First-principles data

compound  symmetry  theory  result  measured
CsVO3  Pbcm  vdW-DF2  lattice constant a 5.618 Å; lattice constant b 12.423 Å; lattice constant c 5.887 Å  a = 5.393, b = 12.249, c = 5.786 Å (diffraction, on the paper's own axes)
Ir1 Sn2  #225  r2SCAN+D3  lattice constant a 6.339 Å  a = 6.34 Å (cF12)
zinc phosphorus trisulfide  #12  DFT-LDA  lattice constant a 5.850 Å; lattice constant b 10.135 Å; lattice constant c 6.586 Å; cell angle β 107.02 degrees  a = 5.958, b = 10.325, c = 6.765 Å (monoclinic layered, single crystal, single-crystal XRD, on the paper's own axes)
Ga1 Pd2  #62  r2SCANh  lattice constant a 5.561 Å; lattice constant b 4.046 Å; lattice constant c 7.749 Å  a = 5.483, b = 4.056, c = 7.786 Å (295 K, diffraction, on the paper's own axes)
tetragonal SrC2  I4/mmm  revPBE+D3  lattice constant a 4.090 Å; lattice constant c 6.777 Å  a = 4.11 Å
Ag1 Ti2  #139  GGA-PBE  lattice constant a 2.935 Å; lattice constant c 12.091 Å  a = 2.96, c = 11.85 Å (MoSi2 type (C11b), converted to the accepted unit cell)
YSi2  P6/mmm  HSE06+D3  lattice constant a 3.984 Å; lattice constant c 3.913 Å  a = 3.83, c = 4.14 Å (diffraction)
K2ZnSn2Se6  P4/ncc  vdW-DF2  lattice constant a 8.470 Å; lattice constant c 20.484 Å  a = 8.151, c = 19.57 Å (293 K, diffraction)